DFT results

Task: estimate the DFT-r2SCAN result for ThRe2Si2 in I4/mmm.
Answer: net magnetization 0.00 μ_B/atom

Task: estimate the DFT-r2SCAN result for Ag3TlO3 in Pbcm, no. 57.
Answer: ρ 8.54 g/cc, energy above the lowest-energy combination of other phases 23 meV atom⁻¹, cohesive energy per atom 3.10 eV per atom and total DOS at the Fermi energy 0.13 per eV per atom

Q: What does DFT-PBE give for CoVSi in Pnma, no. 62?
A: The formation energy per atom is -0.60 eV per atom.

Task: estimate the r2SCAN+rVV10 result for PaNF2 in Cmcm, no. 63.
Answer: net magnetization 0.00 μ_B/atom

Task: estimate the r2SCAN+U result for NbCoLiO4 in Cmc21, no. 36.
Answer: ρ 4.84 g/cc and energy above the lowest-energy combination of other phases 30 meV atom⁻¹

Q: What does PBE+MBD-FI give for PtS2Br6 in P-1, no. 2 (scheme: MBD-FI, parts: molecules)?
A: The equilibrium volume V_0 calculated with PBE+MBD-FI is 30.61 A^3/atom and the lattice energy E_latt (PBE+MBD-FI) is 136.1 kJ/mol.

Task: estimate the r2SCAN+rVV10 result for Ca6GeBi2 in P-62m.
Answer: net magnetization 0.22 μ_B/atom

Q: What does r2SCAN+U give for CrFe3O6 in Cm, no. 8?
A: The atomic volume is 10.9 A^3/atom.

Q: What does DFT-PBE give for magnesium sulfate in P3121, no. 152?
A: The formation energy per atom is -1.91 eV per atom.
Experimentally, MgSO4 (orthorhombic) has a formation enthalpy of -1278.2 kJ/mol (298 K).

Task: estimate the PBE+U result for CoLi5Cl8 in Immm, no. 71.
Answer: formation energy per atom -1.63 eV per atom

Task: estimate the DFT-HSE06 result for iodine trichloride in P-1, no. 2.
Answer: calculated bandgap 2.91 eV

Task: estimate the vdW-DF-cx result for InAgP2Se6 in R3, no. 146.
Answer: net magnetization 0.00 μ_B/atom

Task: estimate the r2SCAN+rVV10 result for GaCuLa in Pnma, no. 62.
Answer: K_0 62 GPa

Task: estimate the r2SCAN+rVV10 result for PdICl in P-1, no. 2.
Answer: formation energy per atom -0.45 eV per atom

Q: What does DFT-r2SCAN give for Ru2FeTa in Fm-3m, no. 225?
A: The net magnetization is 1.19 μ_B/atom.

Q: What does DFT-HSE06 give for BeSiP2 in P-4m2, no. 115?
A: The calculated direct band gap is 1.71 eV.

Q: What does DFT-r2SCAN give for Hf3Nb2Ge3 in P63/mcm?
A: The ρ is 10.76 g/cc, the energy above the lowest-energy combination of other phases is -16 meV atom⁻¹, the cohesive energy per atom is 6.18 eV per atom and the total DOS at the Fermi energy is 0.54 per eV per atom.

Q: What does DFT-r2SCAN give for MgCs3Cl5 in I4/mcm, no. 140?
A: The ρ is 3.13 g/cc, the energy above the lowest-energy combination of other phases is 3 meV atom⁻¹ and the cohesive energy per atom is 3.40 eV per atom.

Q: What does DFT-r2SCAN give for Cs2C2O5 in P21, no. 4?
A: The ρ is 3.75 g/cc and the cohesive energy per atom is 5.18 eV per atom.

Q: What does DFT-HSE06 give for Cd4MgTeSe4 in I-4m2, no. 119?
A: The calculated bandgap is 1.55 eV.

Q: What does DFT-r2SCAN give for Er7P2Se6 in Fm-3m, no. 225 (remark: 4f moments left out)?
A: The net magnetization is 0.00 μ_B/atom.

Q: What does DFT-PBE give for Hg3AsS4Cl in P63mc, no. 186?
A: The formation energy per atom is -0.25 eV per atom.

Task: estimate the DD-r2SCANH with spin-orbit coupling result for AgCsCl2 in Cccm, no. 66.
Answer: DD-r2SCANH minimum direct gap minus fundamental gap 0.00 eV

Task: estimate the r2SCAN+U result for FeWO4 in P-1.
Answer: formation energy per atom -1.98 eV per atom
Experiment gives FeWO4 (P2/c) a formation enthalpy of -1155 kJ/mol (powder, 298.15 K).